PBE+D3(BJ) run on tin zinc oxide (Sn2ZnO3) in P21/m finished: frequency of the lowest Γ-point optical mode (negative values denote imaginary frequencies) = 40.93 cm^-1
PBE+D3(BJ) run on Zr2S3Te in P3m1, Cl_S center (site 1 of 3), 1 in every 12, with +3% equibiaxial strain parallel to (0001) in the ordered crystal's frame finished: lattice constant a = 3.702 Å, unit-cell parameter c = 12.32 Å, ⟨d⟩ from the doped site to its 3 NNs = 2.802 Å, ΔV_atom/V_atom = 1.716 %
HSE06@PBE run on PbSnSTe in R3m, (11-20) surface, 4.4 Å film finished: conduction band minimum below the vacuum level = 3.31 eV
LAK run on 2H-WS2, 2D sheet, 2-layer stack finished: ionization potential (IP) = 5.54 eV; vs experiment: WS2 (R3m): ionisation energy = 5.74 eV (film, 1 layer)
GGA-PBEsol run on MgZnO2 in I212121, Ga substituting for Zn, under -1% of biaxial strain in the (100) plane, 1 in 8 (remark: doubtful) finished: substitution energy = 0.10 eV
LDA run on CoAl intermetallic in R-3m finished: net spin moment = 0.25 μB per atom
PBE+D3 run on magnesium cadmium zinc oxide (Mg2CdZnO4) in P4/mmm, neutral Cd_Zn center, 32-atom simulation cell, with respect to the elemental phases (remark: doubtful: it includes the strain energy of another functional's geometry) finished: defect formation enthalpy ΔH_f = 0.80 eV
LDA run on orthorhombic SiP in Cmc21, 2D sheet, 1-layer slab (remark: doubtful: it includes the strain energy of another functional's geometry) finished: enthalpy of formation = -0.10 eV per atom
MACE-MPA-0 (machine-learned potential) run on Si2GeO6 in C2 finished: atomic volume = 13.6 Å3/atom
revPBE run on Ta2AsP in P-6m2, (11-20) surface, 5.0 Å film finished: density of states N(E) averaged over approximately E_F ± 0.2 eV = 0.531 states/eV per atom
GGA-PBE run on In2CS in R3m, Zn substituting for In (4-fold site), 1 in 14 (remark: doubtful: the moment doesn't fit the electron count, so bands are partly filled on this k-mesh) finished: total spin magnetic moment of the cell = 0.519 Bohr magnetons, largest atomic spin magnetic moment = 0.029 Bohr magnetons
LDA run on ferroelectric orthorhombic ZrO2, (100)-oriented surface, thickness t = 7.9 Å finished: conduction band minimum below the vacuum level = 4.27 eV; vs experiment: ZrO2 (phase not stated): electron affinity = 2.07 eV